Computed values

vdW-DF3-opt2 run on monoclinic Sn2TiSe3Te3 (space group #8) finished: electronic DOS in a window of about ±0.2 eV centered on the Fermi energy = 0.357 states/eV per atom
r2SCAN run on tetragonal Zr2FeIr2CoAl2 (space group #115) finished: total magnetic moment per atom = 0.12 μB per atom
rMS-RPBEl run on BaSb3 (space group P21/c) finished: conduction-band effective mass = 0.35 m₀
PBEsol+DMFT run on tetragonal Ni6AlTe2 (space group #107), [001] axis strained uniaxially by -1.5% finished: long-time d-shell moment in the paramagnet (maximum over sites) = 0.142 μ_B, max. instantaneous d moment = 1.001 μ_B, ratio of the quasiparticle effective mass to the band mass = 1.457
HSE06 run on monoclinic InSeS (space group #14) finished: conduction-band effective mass = 0.44 m₀
r2SCAN run on Ba3Ni2Ge4O14 (space group C2) finished: total magnetic moment per atom = 0.09 μB per atom
PBEsol run on KBa2PtO6 (space group P4/mmm) finished: formation enthalpy = -1.17 eV atom⁻¹
PBEsol run on tetragonal CoAl5 (space group #123) finished: C33 = 166.5 GPa, C44 = 35.46 GPa, Poisson's ratio (Voigt–Reuss–Hill average) = 0.286, longitudinal acoustic velocity (polycrystalline average) = 6.824 km/s, vt (polycrystal) = 3.738 km/s, Debye temperature from elastic constants = 507.9 K
r2SCAN run on hexagonal WC, (11-20) in-plane biaxial strain of +1.5%, no out-of-plane cell relaxation finished: electronic DOS in a window of about ±0.2 eV centered on the Fermi energy = 0.127 states/eV per atom, strain energy = 14.60 meV atom⁻¹, average in-plane stress (tensile positive) = 14.56 GPa
HSE06 run on monoclinic ScMnF5 (space group #15) (remark: doubtful) finished: hole conductivity effective mass (directional harmonic mean) = 2.221 m₀
HLE16 run on AlPSiS (space group P3m1) finished: orientationally averaged electronic relative permittivity εr,∞ = 5.713, static refractive index n(0) averaged over directions = 2.390, birefringence (ne − no) = -0.608
PET-MAD-S 1.6 (machine-learned potential) run on monoclinic KInSe (space group #11), with the lattice vectors of KInPo finished: arithmetic mean of the Voigt and Reuss shear moduli = 5.69 GPa, VRH Young's modulus = 11.51 GPa, Poisson's ratio (Voigt–Reuss–Hill average) = 0.012, longitudinal acoustic velocity (polycrystalline average) = 1.861 km/s, vt (polycrystal) = 1.308 km/s, Debye temperature from elastic constants = 124.9 K
MACE-MPA-0 (machine-learned potential) run on monoclinic Ag3Au3In2 (space group #5), biaxially strained by +1% in the (001) plane finished: strain energy = 1.060 meV atom⁻¹, average in-plane stress (tensile positive) = 0.899 GPa
LDA run on hexagonal Re2MoTe6 (space group #187) finished: cell volume per atom = 25.1 A^3/atom
LDA run on Mg2Pt4AlGa3 (space group C2) (remark: doubtful: it includes the strain energy of another functional's geometry) finished: energy relative to the Fmm2 ordering = -0.541 meV atom⁻¹
PBEsol run on orthorhombic Co6CuAg (space group #25) finished: electronic DOS in a window of about ±0.2 eV centered on the Fermi energy = 0.994 states/eV per atom, spin polarisation near the Fermi level = -69.03 %, largest on-site spin moment = 1.778 μ_B
PBEsol+DMFT run on CoRhNi10 (space group I4/mmm), +2.25% shear strain between [001] and [110] finished: long-time d-shell moment in the paramagnet (maximum over sites) = 1.136 μ_B, max. instantaneous d moment = 1.730 μ_B, ratio of the quasiparticle effective mass to the band mass = 2.257
GAM run on LaBiCu2O4 (space group P-3m1), on the lattice of LaYCu2O4 finished: bulk modulus B0 = 116 GPa
r2SCAN run on Zn2CdPb4STe6 (space group Cm) finished: hole conductivity effective mass (directional harmonic mean) = 0.475 m₀
LDA run on tetragonal PdAl6 (space group #123) finished: electronic DOS in a window of about ±0.2 eV centered on the Fermi energy = 0.412 states/eV per atom
r2SCAN run on FeGaO3 (space group P63/mmc), spins up-up-down-down finished: total magnetic moment per atom = 0.00 μB per atom [experimental value: FeGaO3 (orthorhombic Pc2_1n, Pna21): saturation moment per atom 0.09 μB (ceramic, 5 K, vibrating sample magnetometry)]
PBEsol run on tetragonal PtPd3Fe4 (space group #139) finished: electronic DOS in a window of about ±0.2 eV centered on the Fermi energy = 0.621 states/eV per atom, spin polarisation near the Fermi level = -53.95 %, largest on-site spin moment = 2.871 μ_B, MCA energy (positive for easy-axis anisotropy) = 0.446 meV atom⁻¹, Ku = 5.407 MJ/m³, orbital moment of the most magnetic element = 0.067 μ_B
r²SCAN+rVV10 run on ZrSnS2Se2, atomically thin sheet (remark: doubtful) finished: electron affinity χ = 6.28 eV
RPA@r²SCAN run on orthorhombic KCN (space group #59) (remark: doubtful: it includes the strain energy of another functional's geometry) finished: formation enthalpy = -0.44 eV atom⁻¹ [experimental value: KCN (Fm-3m): formation enthalpy -26.9 kcal/mol (298 K)]
PET-OMat-S (machine-learned potential) run on tetragonal Li3SbO4 (space group #139) finished: bulk modulus B0 = 95 GPa
LDA run on cubic Cs2LiInCl6 (space group #225), with the lattice vectors of Cs2LiFeCl6 finished: conduction-band effective mass = 0.47 m₀
PBEsol run on rock-salt ScN, biaxially strained by +1% in the (001) plane finished: electronic DOS in a window of about ±0.2 eV centered on the Fermi energy = 0.030 states/eV per atom, strain energy = 3.045 meV atom⁻¹, average in-plane stress (tensile positive) = 4.497 GPa
SevenNet-0 (machine-learned potential) run on tetragonal Hf2ZrSnO8 (space group #121) finished: formation enthalpy = -2.99 eV atom⁻¹
r2SCAN run on trigonal Pd2Zn3 (space group #164), (0001) in-plane biaxial strain of +3%, no out-of-plane cell relaxation finished: calculated Eg = 0.00 eV
PBEsol run on orthorhombic CrAu2 (space group #62) (remark: not the ground state) finished: bulk modulus B0 = 141 GPa
GW (G0W0 from PBE) run on cubic perovskite SrTiO3 finished: calculated Eg = 3.31 eV [experimental value: band gap 3.2 eV (powder, photoelectrochemical photocurrent spectrum)]
r²SCAN-L run on cubic Ti3IrN (space group #221) finished: cell volume per atom = 13.5 A^3/atom